rSCAN predicts that the magnesium phosphide Mg3P2 (Pn-3m) has a ΔEf of -0.6 eV per atom. In experiments on Mg3P2 (Ia-3), the formation enthalpy is -0.96269 eV/atom (298 K). rev-vdW-DF2 predicts that the niobium tungsten sulfide NbWS4 (Cm) has a cell parameter a of 12.18 angstrom, a lattice constant b of 3.251 angstrom, a c-axis lattice parameter of 5.647 angstrom, a theoretical density of 6.094 g/cm³, a mean nearest-neighbor separation of 2.427 angstrom and a lattice parameter β (conventional cell) of 99.02 deg. PET-OMat-S (machine-learned potential) predicts that a (101) slab of barium manganese arsenide BaMn2As2 (I4/mmm) (3.7 Å film) (remark: not the ground state) has an E_surf of 0.9 J/m2. DFT (PBE) predicts that a neutral B interstitial defect in Na5CoSO2 (P4/mmm) (36-atom cell) has a M_tot per cell of 7 Bohr magnetons and a largest local spin magnetic moment μ_spin of 1.756 Bohr magnetons. rev-vdW-DF2 gives a neutral Ge vacancy in a sheet of GeSb2Se4 (28-atom cell) (remark: doubtful) a work function Φ of 5.0 eV. DFT (PBE) gives an As dopant on a Se site (site 2 of 5) in cadmium zinc selenide CdZn4Se5 (R3m) (6.67% As) a computed largest spacing between adjacent energy levels near the Fermi level of 0.712 eV and a computed gap between the highest occupied and lowest unoccupied levels of 0.000 eV. Experiment gives Cd0.2Zn0.8Se (alloy, zincblende, F-43m) a band gap of 2.37 eV (film, 300 K, spectroscopic ellipsometry). r2SCAN meta-GGA gives the barium iodide BaI2 (Pnma) a highest zone-center phonon frequency of the computed cell of 103.8 1/cm. r2SCAN meta-GGA gives Al3GaP3As (P1) a volume per atom of 21 Å3/atom. DFT (PBEsol) predicts that a (11-20) slab of gray As (13.3 Å film) has a work function Φ of 4.8 eV. Measurements on As (R-3m) find a work function of 3.75 eV (polycrystal, not well substantiated, photoelectric). DFT-LDA predicts that a (010) slab of C54 TiGe2 (Fddd) (8.5 Å film) (remark: doubtful: it includes the strain energy of another functional's geometry) has an E_surf of 1.6 J/m2. PBE+D3(BJ) gives the indium gallium aluminum phosphide InGaAl2P4 (R3m) a single-crystal elastic constant C44 of 37.58 GPa. SevenNet-0 (machine-learned potential) predicts that a neutral N interstitial in AlB2N3 (Cmc21) (48-atom cell, from the pure elements) has a defect formation enthalpy ΔHf of 3.0 eV. r2SCAN meta-GGA predicts that a neutral P monovacancy (site 2 of 6) in tantalum niobium phosphide TaNbP2 (Cm) (36-atom cell) has a mean outward displacement of first-shell atoms from the defect site of 0.016 angstrom and a largest displacement of a host atom of 0.059 angstrom. r2SCAN meta-GGA gives CuZnSTe (R3m) a cell parameter a of 3.860 angstrom and a c-axis lattice parameter of 20.54 angstrom. DFT (PBEsol) gives a neutral Na monovacancy (site 1 of 4) in Na6AsPSe8 (P-4) (32-atom cell) a mean outward displacement of first-shell atoms from the defect site of -0.101 angstrom and a largest displacement of a host atom of 0.454 angstrom. DFT (PBEsol) gives the scandium aluminum nitride Sc2AlN3 (C2/m) a shortest interatomic distance of 2.084 angstrom. PET-OMat-S (machine-learned potential) predicts that a (100) slab of PtNiAl2 intermetallic (P21) (14.2 Å film) has an E_surf of 1.6 J/m2. DFT (PBEsol) gives a neutral In-on-Ga antisite in In3GaN4 (P-43m) (32-atom cell) a mean outward displacement of first-shell atoms from the defect site of 0.170 angstrom and a largest displacement of a host atom of 0.170 angstrom. DFT (PBE) gives a (010) slab of TaNbAsP (Imm2) (8.5 Å film) a N(E) within ~0.2 eV of EF of 0.737 states/eV per atom. DFT-LDA predicts that neutral antisite Ge on the C sublattice (next to 1 Si) in Sn2Si3C4Ge (P3m1) (40-atom cell, from the pure elements) (remark: doubtful: it includes the strain energy of another functional's geometry) has a defect formation enthalpy ΔHf of 2.2 eV. revPBE gives a (100)-oriented slab of nickel silicide NiSi (about 10 Å thick) a computed band-gap energy of 0.0 eV. PET-OMat-S (machine-learned potential) predicts that Na12Zn2SeS7 (P3m1) has a ΔEf of -1.1 eV per atom. DFT (PBE) predicts that the scandium indium aluminum nitride ScInAl2N4 (R3m) has a cell parameter a of 3.083 angstrom and a c-axis lattice parameter of 30.25 angstrom. DFT (PBEsol) gives a (100) slab of beta-Ga2O3 (C2/m) (17.9 Å film) a CBM depth below vacuum of 4.9 eV. In the lab, it shows an electron affinity of 4 eV (single crystal, (100) face, photoemission spectroscopy). PET-OMat-S (machine-learned potential) gives K2LiP (Cmcm) a bulk modulus B of 18 GPa. DFT (PBEsol) predicts that a 2D slab of GeC has a VBM depth below vacuum of 4.9 eV. rSCAN gives the (110) surface of rock-salt InP (Fm-3m) (5.8 Å film) (remark: doubtful: it includes the strain energy of another functional's geometry) an E_surf of 0.8 J/m2. When InP (F-43m) is measured, the surface energy is 0.86 J/m² (single crystal, (110) face, indentation bend fracture). DFT (PBE) predicts that a (11-20) slab of rhombohedral MoB2 (7.5 Å film) has a mean nearest-neighbor separation of 1.899 angstrom, a film thickness (nucleus to nucleus) of 6.176 angstrom and a shortest interatomic distance of 1.667 angstrom. HSE06@PBE predicts that a (100) slab of Ge3Si (C2/m) (19.5 Å film, hydrogen-capped) has a VBM depth below vacuum of 4.7 eV. PET-OMAD-S (machine-learned potential) predicts that the (11-20) surface of InGaP2 (P3m1) (4.0 Å film) has an E_surf of 0.6 J/m2. DFT (PBE) predicts that a (11-20) slab of titanium nickel silicide TiNiSi4 (R-3m) (7.3 Å film) has a N(E) within ~0.2 eV of EF of 0.473 states/eV per atom. PBE+D3(BJ) predicts that a neutral S monovacancy (site 6 of 6) in WMoS3Se (P3m1) (36-atom cell) has a mean outward displacement of first-shell atoms from the defect site of -0.034 angstrom and a largest displacement of a host atom of 0.034 angstrom.